DFT results

BiScS3 (Pnma), temperature: 300 by r2SCAN+rVV10 => κ$_{L}$ along c at 300 K (r2SCAN-BTE) 1.35 W/(m K)
Mg$_{3}$Ga$_{2}$Se$_{6}$ (C2, #5), temperature: 300 by r2SCAN meta-GGA => κ$_{L}$ along c at 300 K (r2SCAN-BTE) 6.88 W/(m K)
Ca$_{2}$BiF (Cmcm, #63), temperature: 300 by r2SCAN meta-GGA => κ$_{L}$ along c at 300 K (r2SCAN-BTE) 2.09 W/(m K)
ZnIn$_{2}$SnO$_{6}$ (Ibca, #73), temperature: 300 by r2SCAN meta-GGA => κ$_{L}$ along c at 300 K (r2SCAN-BTE) 5.55 W/(m K)
CdZn$_{4}$Se$_{4}$S (I$\bar{4}$, #82), temperature: 300 by r2SCAN meta-GGA => κ$_{L}$ along c at 300 K (r2SCAN-BTE) 7.37 W/(m K), increase in κ$_{L}$ from natural abundance to isotopically pure at 300 K in r2SCAN 2.1 %
Ag2MgGeS4 (Pc), temperature: 300 by r2SCAN meta-GGA => κ$_{L}$ along c at 300 K (r2SCAN-BTE) 0.63 W/(m K)
Mg$_{3}$ZnTe$_{4}$ (I$\bar{4}$2m, #121), temperature: 300 by r2SCAN meta-GGA => κ$_{L}$ along c at 300 K (r2SCAN-BTE) 11.99 W/(m K)
Ag$_{2}$InAlSe$_{4}$ (I$\bar{4}$, #82), temperature: 300 by r2SCAN meta-GGA => κ$_{L}$ along c at 300 K (r2SCAN-BTE) 0.59 W/(m K)
Bi$_{2}$Ga$_{4}$O$_{9}$ (P2$_{1}$2$_{1}$2, #18), temperature: 300 by r2SCAN meta-GGA => κ$_{L}$ along c at 300 K (r2SCAN-BTE) 2.24 W/(m K)
Lu2Si2O7 (C2/m), temperature: 300 by r2SCAN meta-GGA => κ$_{L}$ along c at 300 K (r2SCAN-BTE) 9.26 W/(m K) [measured: thermal conductivity 4.4 W/(m K) (295 K)]
half-Heusler titanium nickel tin (F$\bar{4}$3m, #216), temperature: 300, grain: 1 by r2SCAN+rVV10 => κ$_{L}$ along c at 300 K (r2SCAN-BTE) 18.59 W/(m K) [measured: thermal conductivity 9.3 W/(m K) (300 K)]
delafossite CuAlO2 (R-3m) by r2SCAN meta-GGA => κ$_{L}$ along c at 300 K (r2SCAN-BTE) 74.78 W/(m K), phonon mean-free-path at a normalised accumulated thermal conductivity of 0.5 at 300 K (Peierls–Boltzmann equation, r²SCAN) 83.4 nm, κ$_{L}$ (avg., isotopically pure, 300 K, r2SCAN-BTE) 63.33 W/(m K), relative weight of four-phonon processes in the scattering of heat-conducting phonons at 300 K (r2SCAN Boltzmann transport) 9.1 %, lattice contribution to the thermal conductivity at 300 K, maximized over direction (Boltzmann equation, r2SCAN functional) 74.78 W/(m K) [measured: thermal conductivity 3.5 W/(m K) (delafossite, 298 K)]